HfAl2PbO6 [P4/mmm]; RPBE; atomic volume: 10.6 Å3/atom
PbCdLi2 [Fm-3m]; r2SCAN meta-GGA; atomic volume: 19.8 Å3/atom [measured: volume 18.71 Å³/atom (diffraction)]
FeMg3Te4 [P-4m2]; DFT-LDA; atomic volume: 30.2 Å3/atom
AlCuCoTi [P4mm], +1% [100] uniaxial strain; DFT (PBEsol); atomic volume: 12.7 Å3/atom
HgZnGaP2 [P2/m]; PET-OMat-S (machine-learned potential); atomic volume: 19.5 Å3/atom
VTaS5 [I4mm]; DFT (PBEsol); atomic volume: 30.9 Å3/atom
W2MoVS8 [Pmm2], -1% uniaxial strain along [001]; PBE+D3(BJ); atomic volume: 16.9 Å3/atom
Zn3PSb [Pmm2], +2.4% biaxial strain parallel to (001); DFT-LDA; atomic volume: 20.5 Å3/atom
VW3S5Se3 [P3m1]; rev-vdW-DF2; atomic volume: 18.7 Å3/atom
PtCo2Fe3 [P4/mmm]; MACE-MPA-0 (machine-learned potential); atomic volume: 12.5 Å3/atom
rutile TiO2; DFT (PBEsol); atomic volume: 10.3 Å3/atom [measured: volume 10.38 Å³/atom (diffraction)]
Zr2SSe2Te [P3m1]; PBE+D3(BJ); atomic volume: 24.8 Å3/atom
SiGe3N4O2 [P1], -0.8% [010] uniaxial strain; MACE-MPA-0+D3(BJ) (machine-learned potential); atomic volume: 13.3 Å3/atom
ScB7P8 [P-6m2]; GFN1-xTB (tight binding); atomic volume: 15.5 Å3/atom
CdSnSe2 [P4/nmm]; rev-vdW-DF2; atomic volume: 26.8 Å3/atom
Hf5P5O2 [C2/m]; SevenNet-0 (machine-learned potential) (remark: doubtful: it relaxed to a cell whose proportions differ from the given one's by over 8%); atomic volume: 16.0 Å3/atom